DFT results

Sr₂HfZrO₆ (P4/mmm, #123), at 5 GPa by PET-OMat-S+D3(BJ) (machine-learned potential) → volume 13.7 Å³/atom
Al₂Ge₄O₁₁ (P1̄, #2) by rev-vdW-DF2 → volume 13.8 Å³/atom
Ga6SbBi5 (Cm), -3% uniaxial strain along [010] by BLYP → volume 35.2 Å³/atom
Fe14CoNi (Cmmm), -1.5% biaxial strain in the (001) plane by DFT-PBE → volume 11.3 Å³/atom
SrZn2Sb2 (P-3m1) by DFT-r2SCAN → volume 27.3 Å³/atom; vs expt.: volume 27.06 Å³/atom (diffraction)
Gd₅Fe₂B₆ (R3̄m, #166) by PBE+U → volume 15.5 Å³/atom
Sc₅InN₆ (P2/m, #10), +2.4% (001) biaxial strain by MACE-MPA-0 (machine-learned potential) → volume 12.1 Å³/atom
Au₄AgIn₂Sn (Pmm2, #25) by PET-OMat-S (machine-learned potential) → volume 21.4 Å³/atom
BaSrTi2O6 (P4/mmm), +1% uniaxial strain along [001] by r²SCAN+D3(BJ) → volume 12.3 Å³/atom
beta-Zr (Im-3m), at 0.5 GPa by DFT-r2SCAN → volume 22.8 Å³/atom; vs expt.: Zr (Im-3m) at ambient pressure: volume 23.72 Å³/atom (diffraction)
TbLa₂Mn₃Ge₇ (Amm2, #38) by DFT-PBE → volume 20.0 Å³/atom
Ti₆AlSiC₄ (P6̄m2, #187), at 8 GPa by MACE-MPA-0 (machine-learned potential) → volume 11.8 Å³/atom